DFT results

Task: estimate the PET-OMat-S (machine-learned potential) result for orthorhombic barium niobium oxide BaNb2O6 [Pmma, No. 51].
Answer: atomic volume 14.7 Å^3/atom
As measured, BaNb2O6 (P21/c) has a volume of 13.86 Å³/atom (diffraction).

Q: What does MACE-MPA-0 (machine-learned potential) give for SmAgO2 [R-3m]?
A: The atomic volume is 18.2 Å^3/atom.

Task: estimate the PBEsol result for orthorhombic intermetallic Hf2Rh4NiPd [Cmmm, No. 65].
Answer: atomic volume 14.5 Å^3/atom

Task: estimate the PBEsol result for hexagonal intermetallic HfAuGa [P-62m, No. 189].
Answer: atomic volume 17.7 Å^3/atom

Task: estimate the HSE06 result for Mg2CdHgTe4 [I-4] (+1.5% biaxial strain in the (001) plane).
Answer: atomic volume 34.8 Å^3/atom

Q: What does MS1 give for Ni4Au3In3 [P2/m]?
A: The atomic volume is 16.4 Å^3/atom.

Task: estimate the PET-OMAD-S (machine-learned potential) result for trigonal Sn6Se5Te [P-3m1, No. 164].
Answer: atomic volume 27.0 Å^3/atom

Task: estimate the r²SCAN result for monoclinic intermetallic IrTi7 [P2/m, No. 10].
Answer: atomic volume 16.4 Å^3/atom

Q: What does MACE-MPA-0 (machine-learned potential) give for tetragonal strontium tungsten tin oxide Sr4WSnO8 [P4/mmm, No. 123] (+1.5% uniaxial strain along [100])?
A: The atomic volume is 15.2 Å^3/atom.

Q: What does r²SCAN give for orthorhombic intermetallic TiNiAl4 [F222, No. 22]?
A: The atomic volume is 14.8 Å^3/atom.

Task: estimate the PBEsol result for Pt3Pd4Ge4 [P3m1].
Answer: atomic volume 16.2 Å^3/atom

Task: estimate the PET-OMat-S (machine-learned potential) result for rhombohedral intermetallic EuCa6 [R-3, No. 148].
Answer: atomic volume 42.0 Å^3/atom

Task: estimate the PBEsol result for cubic chromium indium silicide Cr6InSi [Pm-3, No. 200] (+2% biaxial strain in the (001) plane).
Answer: atomic volume 12.6 Å^3/atom

Q: What does r²SCAN+rVV10 give for Nb3MoN3 [Immm]?
A: The atomic volume is 11.5 Å^3/atom.

Q: What does r²SCAN give for orthorhombic indium gallium aluminum phosphide InGa2Al2P5 [C2221, No. 20]?
A: The atomic volume is 21.3 Å^3/atom.

Task: estimate the r²SCAN result for 3R-LaCuO2 (+3% biaxial strain in the (11-20) plane).
Answer: atomic volume 18.7 Å^3/atom
As measured, unstrained LaCuO2 (R-3m) has a volume of 18.10 Å³/atom (diffraction).

Q: What does r²SCAN give for tetragonal intermetallic SrNiRuSn2 [P4/nmm, No. 129]?
A: The atomic volume is 21.7 Å^3/atom.

Task: estimate the HSE12s result for orthorhombic intermetallic TiV5 [Cmmm, No. 65] (remark: doubtful: it relaxed to a cell whose proportions differ from the given one's by over 8%).
Answer: atomic volume 13.7 Å^3/atom

Task: estimate the PET-OMAD-S (machine-learned potential) result for tetragonal intermetallic Ti5Ru3 [P4/mmm, No. 123].
Answer: atomic volume 14.6 Å^3/atom

Q: What does PBE0 give for tetragonal intermetallic FeGaAl [I4mm, No. 107] (at 4 GPa)?
A: The atomic volume is 12.1 Å^3/atom.

Q: What does rev-vdW-DF2 give for monoclinic hafnium tantalum selenide HfTaSe4 [C2/m, No. 12]?
A: The atomic volume is 23.1 Å^3/atom.

Task: estimate the PET-OMat-S (machine-learned potential) result for tetragonal rubidium thallium tantalum selenide RbTl2TaSe4 [I-42m, No. 121].
Answer: atomic volume 34.7 Å^3/atom

Task: estimate the PBEsol+D3(BJ)-ATM result for LaBi2O4Cl [P4/mmm].
Answer: atomic volume 16.9 Å^3/atom

Q: What does PBEsol give for YGaCO [R-3m]?
A: The atomic volume is 13.4 Å^3/atom.